{"formula": "κ-Co3AlC", "sg": "Pm-3m", "xc": "PET-OMat-S (machine-learned potential)", "heat of formation [eV/atom]": -0.3}
{"formula": "Na2AlBC2", "sg": "P-6m2", "case": "at 6 GPa", "xc": "PET-MAD-S 1.6 (machine-learned potential)", "minimum optical phonon frequency ω_min at the Γ point (imaginary modes negative) [cm^-1]": 125.6}
{"formula": "B2 CoAl", "case": "ε_biax = +2% in the (001) plane", "xc": "DFT (PBE)", "DOS near EF (about ±0.2 eV) [states/eV per atom]": 0.484, "average Fermi velocity [10⁵ m/s]": 2.694, "ΔE vs. the undeformed cell [meV per atom]": 9.064, "mean biaxial stress (tension positive) [GPa]": 6.130}
{"formula": "monoclinic Sc3YIn2N6", "sg": "C2/m", "xc": "DFT-LDA", "mass density [g/cm^3]": 6.221, "nearest-neighbor distance averaged over all atoms [Å]": 2.246, "a-axis lattice constant [Å]": 10.26, "lattice constant b [Å]": 4.585, "c-axis length [Å]": 6.459, "∠(a, c) of the conventional cell [deg]": 109.2}
{"formula": "HfTiS2Se2", "case": "freestanding sheet, ε_biax = -0.8% in plane", "xc": "HSE03", "CBM depth below vacuum [eV]": 5.3}
{"formula": "diamond cubic Sn", "experiment": "Debye temperature 210 K (gray, calorimetric, low-temperature limit); Sn (I41/amd): longitudinal speed of sound 3.32 km/s (polycrystal, 295 K), transverse speed of sound 1594 m/s (293 K); Sn (phase not stated): microindentation hardness 7.1 kgf/mm² (projected-area hardness from both Knoop diagonals, 0.98 N load, high-purity metal, Knoop indenter); Sn (tetragonal, I41/amd): Poisson's ratio 0.33 (298 K)", "xc": "DFT (PBE)", "VRH Poisson's ratio": 0.266, "empirically predicted hardness HV [GPa]": 2.994, "longitudinal sound velocity vl (polycrystalline) [km s⁻¹]": 3.407, "transverse sound velocity vt of the polycrystalline aggregate [km s⁻¹]": 1.924, "θD from elastic constants [K]": 191.6}
{"formula": "orthorhombic Pb3F5Br", "sg": "Cmc2_1", "case": "at a pressure of 4.5 GPa", "xc": "r2SCAN meta-GGA", "remark": "doubtful", "electron effective mass [m_e]": 0.95}
{"formula": "hexagonal LuNi5", "sg": "P6/mmm", "case": "ε_biax = +2.4% in the (11-20) plane", "xc": "WC", "magnetic moment per atom [μB per atom]": 0.3}